Computed values

Calculations on a sheet of WMoS2Se2 [#10] (2 layers) with vdW-DF2 yield a calculated electronic band gap of 1.13 eV. As measured, WMoS2Se2 (alloy, P63/mmc) has an optical gap of 1.74 eV (nanostructure, UV-Vis absorbance).
Calculations on an YPdAs2(101) slab [#129] (11.1 Å film) with r2SCAN yield a workfunction of 4.61 eV.
Calculations on magnesium replacing zinc (Mg_{Zn}) (4-fold site) in LaZn3In [#12] (1 in 18) with vdW-DF2 yield a density of states within about 0.4 eV of the Fermi energy of 0.496 states/eV per atom.
Calculations on phosphorus replacing selenium (P_{Se}) (site 2 of 5) in Ga4Al4Te3Se5 [#156] (1 in 20) with r2SCAN+D3(BJ) yield a substitution energy E_sub of 1.61 eV.
Calculations on a sheet of Hf2Zr2S7Se [Cm] (1 layer) with rev-vdW-DF2 yield an electron affinity of 5.39 eV.
Calculations on a neutral vacant indium site (Va_{In}) (site 5 of 6) in In3GaSe2S2 [#156] (48-atom cell, from the pure elements) with r2SCAN+D3(BJ) yield an E_f of 3.73 eV.
Calculations on HfTi2Pt2NiAl3 [#38] with r2SCAN yield an enthalpy of formation of -0.89 eV atom⁻¹.
Calculations on a Ti2NbZn(100) slab [#139] (3.9 Å film) with PBEsol yield a workfunction of 4.07 eV.
With HSE06, we obtain for a TaCo8(110) slab [#139] (10.6 Å film) a calculated electronic band gap of 0.00 eV.
Calculations on a neutral vacant platinum site (Va_{Pt}) (site 2 of 3) in Ca2Pt4ZnSi3 [#115] (40-atom cell) with r2SCAN yield a density of states within about 0.4 eV of the Fermi energy of 0.456 states/eV per atom.
Calculations on the (101) surface of Rh2Co3 [I4/mmm] (5.1 Å film) with PBEsol+DMFT yield a largest screened d-shell local moment in the paramagnetic phase of 1.407 Bohr magnetons, a max. instantaneous d moment of 1.836 Bohr magnetons and an effective mass enhancement of 2.856.
Calculations on neutral silver on the selenium site (Ag_{Se}) (3-fold site) in a sheet of AgBSe2 (32-atom cell) with PBEsol yield a net spin magnetization integrated over the cell of 1 Bohr magnetons and a max. atomic spin moment ms of 0.117 Bohr magnetons.
Calculations on Hf substituting for Zr in ZrTeSe4 [P2/m] (1 in 4) with LDA yield an optical absorption threshold at 10 per micron of 1.218 eV, a spectral reflectance at 589 nm of 47.34 %, a refractive index n (λ = 589 nm) of 3.782, a k at 589 nm of 2.421, a refractive index n (λ = 193 nm) of 1.232 and a k at 193 nm of 1.665.
Calculations on nickel replacing mercury (Ni_{Hg}) in stannite Cu2HgGeS4 [#121] (1 in 4) with PBEsol (remark: doubtful: the moment doesn't fit the electron count, so bands are partly filled on this k-mesh) yield a net spin magnetization integrated over the cell of 1.191 Bohr magnetons and a max. atomic spin moment ms of 0.684 Bohr magnetons.
Calculations on a Ga3Al2P5(100) slab [#5] (4.3 Å film) with r2SCAN yield an E_vac − E_VBM of 5.26 eV.
With MS-B86bl, we obtain for Sr2Rh4BiSb3 [#21] a density of states within about 0.4 eV of the Fermi energy of 0.668 states/eV per atom.
With WC, we obtain for SnGePb6 [#111] a calculated electronic band gap of 0.00 eV.
Calculations on a sheet of TeSe2 [#166] (2 layers) with r2SCAN+D3(BJ) yield an energy of cleavage of 0.34 J m-2.
With r2SCAN+SOC, we obtain for the (100) surface of SrMgPtGa2 [Imm2] (8.7 Å film) a workfunction of 3.64 eV.
Calculations on a neutral Ge-on-Co antisite in CaCoCuGe2 [I-4m2] (25-atom cell) with r2SCAN (remark: doubtful) yield a net spin magnetization integrated over the cell of 5.139 Bohr magnetons.
Calculations on the (110) surface of TiNbWAl [F-43m] (11.2 Å film) with r2SCAN+SOC yield a surface formation energy of 2.33 J m-2.
With r2SCAN, we obtain for neutral antimony on the titanium site (Sb_{Ti}) (site 1 of 2) in Ti4SiC2Sb [#187] (32-atom cell, from the pure elements) an E_f of 5.44 eV.
Calculations on MnFe2Co [Pmm2] with PET-OMat-S (machine-learned potential) yield a V/N of 11.4 Å³ per atom.
With PET-OMat-S (machine-learned potential), we obtain for MgPd8 [#139] a softest optical mode frequency at q = 0 (negative if unstable) of 113.7 cm-1.